Simulation summary

optB88-vdW gives the (100) surface of CaIrGa3 (I4mm) (4.2 Å film) a workfunction of 3.56 eV.
HISS gives La3Ti2N6(101) (I4/mmm) (film thickness 3.9 Å) (remark: doubtful: it includes the strain energy of another functional's geometry) a surface energy σ of 1.21 J/m2.
GGA-PBEsol gives Mg2ZnTe3(010) (Cc) (film thickness 6.7 Å) a surface energy σ of 0.35 J/m2.
GGA-PBEsol gives a neutral bismuth vacancy (6-fold site) in Li4Ba3Bi4 (C2/m) (33-atom simulation cell, with respect to the elemental phases) a ΔEf of 2.50 eV.
HSEsol gives Ta2Ni3(100) (P4/nmm) (film thickness 9.4 Å) (remark: doubtful: it includes the strain energy of another functional's geometry) a surface energy σ of 3.36 J/m2.
mBEEF predicts that Cd2HgTe3(100) (Pmn2_1) (film thickness 9.2 Å) has a computed energy gap of 1.32 eV.
HSE gives Mo3IrPt2(001) (P2/m) (film thickness 13.3 Å) a workfunction of 5.11 eV.
HSE predicts that Hf6In2S(111) (Fm-3m) (film thickness 5.3 Å) has a workfunction of 4.23 eV.
r²SCAN+SOC gives HfTi4N4(001) (I4/m) (film thickness 4.2 Å) a surface energy σ of 1.63 J/m2.
GGA-PBEsol gives Ag2Te2Se (C2/m) a near-Fermi-level density of states (DOS, window half-width ≈ 0.2 eV) of 0.531 states/eV per atom.
SOGGA gives MgZr2Ti(110) (P4/mmm) (film thickness 8.5 Å) a near-Fermi-level density of states (DOS, window half-width ≈ 0.2 eV) of 1.355 states/eV per atom.
PET-OMAD-S+D3(BJ) (machine-learned potential) predicts that the (100) surface of CdHg3ZnTe5 (Imm2) (6.8 Å film) has a surface energy σ of 0.45 J/m2.
HISS+SOC predicts that the (010) surface of Cd4ZnS4Se (Imm2) (8.1 Å film) has a conduction band minimum below the vacuum level of 3.81 eV.
HSE gives AgCd2AlS4(100) (I-42m) (film thickness 14.3 Å) a mean nearest-neighbour distance of 2.340 angstrom, a vertical distance between the film's topmost and bottommost nuclei of 14.69 angstrom and a minimum distance between any two atoms of 2.193 angstrom.
PBEsol+DMFT predicts that a neutral nitrogen vacancy (next to 6 Zr) in Zr2VCN2 (P3m1) (24-atom host supercell) has a largest paramagnetic-state d-shell local moment at long times of 0.649 μ_B and a largest instantaneous d-shell moment m_inst of 1.919 μ_B.
GGA-PBEsol gives Ac4Cu2Ag2O4SeS3 (Fmm2) a mh* (harmonic average over directions) of 0.593 mₑ and a mixing enthalpy with respect to I4mm Ac4Cu4O4SeS3 and I4mm Ac4Ag4O4SeS3 of 22.27 meV/atom.
vdW-DF-cx gives ScRhPtZn (F-43m) a near-Fermi-level density of states (DOS, window half-width ≈ 0.4 eV) of 0.447 states/eV per atom.
GGA-PBEsol predicts that CoIn6Bi2(10-10) (P-62m) (film thickness 20.7 Å) (remark: doubtful) has a near-Fermi-level density of states (DOS, window half-width ≈ 0.2 eV) of 0.513 states/eV per atom.
r²SCAN predicts that a neutral rhodium vacancy in a sheet of RhTeBr (36-atom host supercell) (remark: doubtful) has a workfunction of 5.74 eV.
HSE gives BZO (BaZrO3) (I4/mcm) an average volume per atom of 14.7 Å^3/atom. As measured, BaZrO3 (Pm-3m) has a volume of 14.73 Å³/atom (diffraction).
r²SCAN predicts that Li2AcBS4 (I-42m) has a conduction-band effective mass of 0.44 mₑ.
SevenNet-l3i5 (machine-learned potential) gives ordered GaP0.2As0.8 (I-4m2) an average volume per atom of 23.1 Å^3/atom.
HSE gives Ba2CaB2Se3S3 (P1) a calculated density of 3.887 g cm⁻³, a mean nearest-neighbour distance of 2.210 angstrom, a unit-cell parameter a of 6.720 angstrom, a cell parameter along the b axis of 6.755 angstrom, a unit-cell parameter c of 8.138 angstrom and an average S nearest-neighbor distance of 1.801 angstrom.
HSE predicts that an indium-for-gallium substitution in CaGa2As2 (P6_3/mmc) (1 of 28 replaced) has a computed largest Eg near the Fermi energy of 0.468 eV and a computed occupied-unoccupied gap of 0.468 eV.